Computed values

chalcopyrite CdGeAs2 / HSE06+D3(BJ) / calculated smallest direct gap 0.508 eV [lab value: band gap 0.53 eV]
GeSn2N4 (space group P2_1/m, monoclinic) / DFT-HSE06 / calculated smallest direct gap 1.873 eV
scotlandite (PbSO3), (010) surface plane, thickness t = 8.0 Å / DFT-PBE / calculated smallest direct gap 2.647 eV
CdZnTe2 (space group P3m1), (11-20) surface, 4.5 Å film / HSE06@PBE / calculated smallest direct gap 3.118 eV
WMoO6 (space group Pm), sheet, 2 layers / HSE06@PBE / calculated smallest direct gap 3.308 eV
Zn5Se3Te2(100) surface (space group Imm2, orthorhombic), thickness t = 8.2 Å / DFT-PBEsol / calculated smallest direct gap 1.842 eV
SnSi2Ge3(11-20) surface (space group P3m1, trigonal), film thickness: 6.0 Å, termination: H / DFT-HSE06 / calculated smallest direct gap 2.077 eV
MoO3-II / HSEsol / calculated smallest direct gap 3.962 eV [lab value: MoO3 (orthorhombic alpha-MoO3, Pnma): smallest direct gap 3.2 eV (nanostructure, diffuse reflectance spectroscopy)]
Ga5As2Sb3, (100) film, about 8 Å thick ({110} on the underlying cubic axes), with N for the outermost As / DFT-HSE06 / calculated smallest direct gap 1.393 eV
KO3Br(11-20) surface (space group R3m, rhombohedral), thickness t = 9.1 Å / DFT-PBE / calculated smallest direct gap 4.271 eV
ZrS2 (space group Pca21), (100) surface, 6.4 Å film / DFT-PBEsol / calculated smallest direct gap 1.200 eV
Pb5S4Te(100) surface (space group C2/m, monoclinic), thickness t = 12.4 Å / DFT-PBE / calculated smallest direct gap 0.811 eV
Ba2PCl (space group R-3m) / HSE06@PBE / calculated smallest direct gap 1.930 eV
HfPtSe4 (space group C2/m) / PBE+D3(BJ) / calculated smallest direct gap 0.493 eV
InGaZnO4(11-20) surface (space group R3m, rhombohedral), thickness t = 6.7 Å / HSE06+D3(BJ)-ATM / calculated smallest direct gap 3.134 eV [lab value: bulk InGaZnO4 (R-3m): band gap 3.27 eV (powder, optical gap)]
3R-GaSe / r²SCAN+D3(BJ) / calculated smallest direct gap 1.435 eV [lab value: band gap 2.01 eV (295 K, photoluminescence peak)]
GeSi4C(11-20) surface (space group P3m1, trigonal), thickness t = 3.6 Å / DFT-PBEsol / calculated smallest direct gap 0.742 eV
4H-SiC(10-10) surface, film thickness: 10.7 Å, termination: H / DFT-PBE / calculated smallest direct gap 2.569 eV [lab value: bulk SiC (3C, F-43m): smallest direct gap 6.0 eV (298 K)]
1T-SnSe2 (space group P-3m1) / HSE03 / calculated smallest direct gap 1.389 eV [lab value: smallest direct gap 1.62 eV (optical measurement)]
RbGaF4(100) surface (space group I-4m2, tetragonal), thickness t = 14.8 Å / HSE06@PBE / calculated smallest direct gap 7.288 eV
ZnGaPS(11-20) surface (space group R3m, rhombohedral), thickness t = 3.8 Å / DFT-PBEsol / calculated smallest direct gap 2.634 eV
wurtzite SiGe (space group P6_3mc, hexagonal) / DFT-PBE / calculated smallest direct gap 0.471 eV
InTe(010) surface (space group C2/m, monoclinic), thickness t = 8.9 Å / DFT-PBEsol / calculated smallest direct gap 0.673 eV [lab value: bulk InTe (I4/mcm): band gap 0.22 eV (polycrystal, optical absorption)]
GaPO4(100) surface (space group I-4, tetragonal), thickness t = 9.9 Å / PBE0@PBE / calculated smallest direct gap 5.951 eV [lab value: bulk GaPO4 (P3121): band gap 7.1 eV]
ZnO(10-10) surface, thickness t = 8.5 Å / r²SCANh+D4 / calculated smallest direct gap 2.251 eV [lab value: bulk ZnO (P63mc): band gap 3.37 eV (300 K)]
BiSbSeTe2 (space group R3m), sheet, 1 layer / PBE+D3 / calculated smallest direct gap 1.032 eV
Ga6SeS5 (space group Cm, monoclinic), atomically thin sheet, number of layers: 2 / PBE0@PBE / calculated smallest direct gap 3.399 eV
Sn4S5Se3 (space group P3m1, trigonal), atomically thin sheet, 1 ML / HSE06@PBE / calculated smallest direct gap 1.683 eV [lab value: bulk SnS1.25Se0.75 (alloy, P-3m1): optical gap 1.71 eV (300 K, piezoreflectance)]
ZrSe2 (space group Pca21), (100) surface, 10.0 Å film / DFT-PBE / calculated smallest direct gap 0.953 eV [lab value: bulk ZrSe2 (P-3m1): smallest direct gap 1.61 eV]
CdZnSSe(11-20) surface (space group P3m1, trigonal), thickness t = 6.2 Å / HSE06@PBE / calculated smallest direct gap 2.940 eV [lab value: Cd0.5Zn0.5S0.5Se0.5 (wurtzite, P63mc): band gap 2.45 eV (film, 300 K, optical transmission)]
alpha-GeSe, atomically thin sheet, number of layers: 3 / HSE06@PBE / calculated smallest direct gap 1.400 eV [lab value: GeSe (Pnma): smallest direct gap 1.52 eV (nanostructure, 4 layers, diffuse reflectance)]
In2GaAs3(010) surface (space group Imm2, orthorhombic), thickness t = 12.6 Å / DFT-HSE06 / calculated smallest direct gap 1.234 eV